Computed values

[PBE+D3(BJ)] TaMoS3Se in P3m1: mean density of states in a window of roughly ±0.2 eV centred on E_F = 0.429 states/eV per atom
[PBE] CrNbCN in R3m, on the lattice of TiNbCN: ⟨v_F⟩ = 3.888 10⁵ m/s, maximum local spin moment = 2.184 Bohr magnetons
[PBE+U] Gd3Si2O8Br in Ima2: formation energy = -3.5 eV atom⁻¹
[PBEsol] SnO₂ in Pccn, no. 56: calculated band gap = 0.6 eV [measured: SnO2 (rutile, P42/mnm): band gap = 3.62 eV (298 K)]
[PBE] LiBiO₃ in R3̄, no. 148: electron effective mass = 0.36 m0
[r2SCAN] Si₂HfMo₂N₅ in R3m, no. 160, on the lattice of Si2VMo2N5: calculated band gap = 0.0 eV
[HSE06] SnC in F4̄3m, no. 216, on the lattice of WC: calculated band gap = 2.0 eV
[r2SCAN] FeSbO₄ in Cmmm, no. 65, +2.4% uniaxial strain along [010]: atomic volume = 11 Å^3/atom
[GW (G0W0 from PBE)] B1 CsI, +3% biaxial strain in the (111) plane, other dimensions held: calculated band gap = 5.9 eV [measured: unstrained CsI (CsCl type, Pm-3m): band gap = 6.1 eV (mostly low-temperature values)]
[mBJ] tetragonal SrTiO₃ in I4/mcm, no. 140, -3.6% biaxial strain in the (001) plane (remark: doubtful): hole effective mass (harmonic mean over directions) = 5.715 m0
[PBEsol] MgCd₂ZnO₄ in P3m1, no. 156: atomic volume = 14 Å^3/atom
[r2SCAN] PdIr in R3̄m, no. 166, +1.2% biaxial strain in the (0001) plane: calculated band gap = 0.0 eV
[PBE] fluorite-type BaF₂, +1.6% uniaxial strain along [111], other dimensions held: total energy per atom referenced to zero strain = 1.301 meV/atom, longitudinal stress in uniaxial tension (+) or compression (−) = 1.300 GPa
[GLLB-SC] trigonal Se in P3₂21, no. 154: electron effective mass = 0.23 m0
[PBEsol] cubic SrTaO₃: lowest Γ-point phonon frequency excluding acoustic modes (imaginary reported as negative) = 86.73 1/cm
[r2SCAN] ordered In₀.₅Al₀.₅N in Pna2₁, no. 33, +1% uniaxial strain along [010]: unit-cell edge length a = 5.694 Å, lattice constant b = 6.713 Å, lattice constant c = 5.350 Å, mass density = 5.516 g/cc, average nearest-neighbor distance ⟨d_NN⟩ = 1.957 Å, shortest N nearest-neighbour distance = 1.886 Å
[PBEsol] HfZrTi₂O₈ in Pm, no. 6, +1.5% shear strain between [001] and [010]: calculated band gap = 3.3 eV
[MACE-MPA-0 (machine-learned potential)] ordered MnSe₀.₅Te₀.₅ in P6̄m2, no. 187 (remark: not the ground state): atomic volume = 22 Å^3/atom
[MACE-MPA-0 (machine-learned potential)] SrCd4S5 in R-3m: atomic volume = 22 Å^3/atom
[MACE-MPA-0 (machine-learned potential)] Sn₂HfRuO₆ in P4/mmm, no. 123: formation energy = -1.8 eV atom⁻¹
[CHGNet 0.3.0 (machine-learned potential)] zinc-blende AlAs, +0.5% biaxial strain in the (001) plane (remark: without LO-TO splitting): maximum zone-center phonon frequency (no LO-TO splitting) = 179 1/cm [measured: unstrained AlAs (zinc blende, F-43m): highest zone-centre phonon = 363 cm⁻¹ (Raman)]
[rVV10] Pt2GeSi in Pmc21, +0.8% uniaxial strain along [100]: mean density of states in a window of roughly ±0.2 eV centred on E_F = 0.237 states/eV per atom
[MACE-MPA-0 (machine-learned potential)] In₂AlGaSbAs₃ in R3m, no. 160: atomic volume = 28 Å^3/atom
[TPSS] La₂FeAlO₆ in P4/mmm, no. 123, at 3 GPa: mean density of states in a window of roughly ±0.2 eV centred on E_F = 0.253 states/eV per atom, spin polarization ratio near the Fermi energy = -57.57 %
[PBE] ordered NiGe₀.₅Si₀.₅ in Pmc2₁, no. 26, -1.5% biaxial strain in the (100) plane, other dimensions held: mean density of states in a window of roughly ±0.2 eV centred on E_F = 0.282 states/eV per atom, total energy per atom referenced to zero strain = 5.840 meV/atom, average in-plane normal stress (+ tensile, − compressive) = -4.997 GPa
[LDA] CsCl-type ScAl (remark: without LO-TO splitting): maximum zone-center phonon frequency (no LO-TO splitting) = 296 1/cm
[LDA] MnGe₃S₂Se₂ in Imm2, no. 44, +3% biaxial strain in the (001) plane: maximum local spin moment = 4.734 Bohr magnetons
[r2SCAN] ZrSe₂, 2D sheet, on the lattice of TiSe2 (remark: doubtful): work function φ = 5.3 eV
[PBE+D4] ordered InP₀.₅Sb₀.₅ in P4̄m2, no. 115 (remark: without LO-TO splitting): maximum zone-center phonon frequency (no LO-TO splitting) = 278 1/cm
[PBE] NaCrSe₂ in C2/m, no. 12 (remark: not the ground state): calculated band gap = 0.7 eV
[PET-MAD-S 1.6 (machine-learned potential)] Sn4Ge2Se3Te3 in P2/m, at 4 GPa: atomic volume = 26 Å^3/atom
[PBE] TlBr, 2D sheet, +0.8% biaxial strain in its plane: conduction band minimum below the vacuum level = 2.5 eV